Computed values

## In₂CuAuO₄ in C2/m, No. 12, -0.8% [100] uniaxial strain
vdW-DF results
mean electron effective mass: 0.53 m_e

## MgZnO2 in P4/mmm, -1.5% uniaxial strain along [100]
GW (G₀W₀@PBE) results
computed band gap: 3.4 eV
lab value: Mg0.5Zn0.5O (alloy): band gap 4.5 eV (film, metastable solid solution)

## AlInCu₂O₄ in P3̄m1, No. 164, -1.5% [0001] uniaxial strain
DFT (PBE) results
mean transverse strain: 0.578 %

## ordered Si₀.₅Ge₀.₅ in Ama2, No. 40, +2% axial strain along [010] at fixed cross-section
Tersoff (force field) results
remark: without LO-TO splitting
highest zone-center phonon frequency: 483 cm-1
lab value: Si0.5Ge0.5 (diamond-type random alloy, Fd-3m): highest zone-centre phonon 490 cm⁻¹ (film, 300 K, Raman scattering)

## Ti2IrPtSi4 in Pm, +1.5% biaxial strain in the (100) plane
SCAN results
density of states within about 0.2 eV of the Fermi level: 0.469 states/eV per atom
energy relative to the unstrained cell: 5.359 meV/atom
mean in-plane stress, positive in tension: 4.150 GPa

## CuAu-ordered In₀.₅Ga₀.₅Sb in P4̄m2, No. 115
DFT (PBE) results
volume: 33 Å³/atom

## TiSe2, sheet
PBE+rVV10L results
electron affinity: 5.6 eV

## ordered Au₂S₀.₅Se₀.₅ in Amm2, No. 38
DFT (PBE) results
remark: doubtful
volume: 26 Å³/atom

## γ′-NiFe₃N, P = 1.5 GPa
SCAN results
density of states at the Fermi level: 0.692 states/eV per atom
spin polarisation near the Fermi level: -71.86 %
largest spin moment on one atom: 2.653 μB

## NbTaLi₂O₆ in R3̄, No. 148, -0.75% [11̄00] uniaxial strain
DFT (PBE) results
computed smallest direct gap: 2.956 eV

## ZnHgSSe in R3m, No. 160, +2% (0001) biaxial strain
DFT (PBE) results
energy relative to the unstrained cell: 4.614 meV/atom
mean in-plane stress, positive in tension: 1.620 GPa

## VTa in P-3m1
r2SCAN meta-GGA results
density of states within about 0.2 eV of the Fermi level: 1.460 states/eV per atom
mean Fermi velocity: 2.499 10⁵ m/s